When Ba2InSn [Cm] is calculated with vdW-DF, the density of states within about 0.4 eV of the Fermi energy is 0.480 states/eV per atom.

When LaO4V [I4_1/a] is calculated with HSE06, the computed energy band gap is 4.79 eV. When LaO4V (monoclinic monazite, P21/c) is measured, the band gap is 3.5 eV (powder).

When a neutral Te monovacancy (next to 2 Sn, 1 Te and 1 Ti) in S4Sn3Te4Ti [C2/m] (36-atom cell, from the pure elements) is calculated with SG4 (remark: doubtful: it includes the strain energy of another functional's geometry), the formation energy E_f is 0.62 eV.

We ran rVV10+SOC on a 2D sheet of INpO [P4/nmm] (2 layers) (remark: doubtful) and found that its density of states within about 0.2 eV of the Fermi energy is 1.252 states/eV per atom.

We ran rVV10 on a sheet of ScSbSe2Te [Cm] (1 layer) and found that its cleavage energy is 0.42 J/m^2.

When a substitutional Br impurity at the S site (3-fold site) in Chevrel-phase Mo3S4 (1 in 16) is calculated with vdW-DF-C09 (remark: doubtful: it includes the strain energy of another functional's geometry), the substitutional energy is -0.35 eV.

We ran LDA on a substitutional P impurity at the S site (site 4 of 4) in Pb6S4SeTe [Cm] (1 in 12) and found that its computed widest gap in the density of states around EF is 0.791 eV and its computed E_LUMO − E_HOMO is 0.000 eV.

We ran r2SCAN on a (110) slab of NTa [I4_1md] (17.4 Å film) and found that its surface energy per unit area is 3.19 J/m^2.

We ran r2SCAN+rVV10 on a substitutional Zn impurity at the Tl site in F3MgTl fluoroperovskite (1 in 8) and found that its total spin magnetic moment of the cell is 1 μB and its max. atomic spin moment ms is 0.340 μB.

When a (111) slab of BRh6Ti2 [Fm-3m] (18.0 Å film) is calculated with SCAN+rVV10, the density of states within about 0.2 eV of the Fermi energy is 0.693 states/eV per atom.

We ran SevenNet-l3i5 (machine-learned potential) on a neutral Ag vacancy in SrY2Ag2Al7 [C2/m] (36-atom cell, from the pure elements) and found that its formation energy E_f is 0.90 eV.

We ran r2SCAN on Ag3AuTa8 [P1] and found that its V/N is 17.9 Å³ per atom.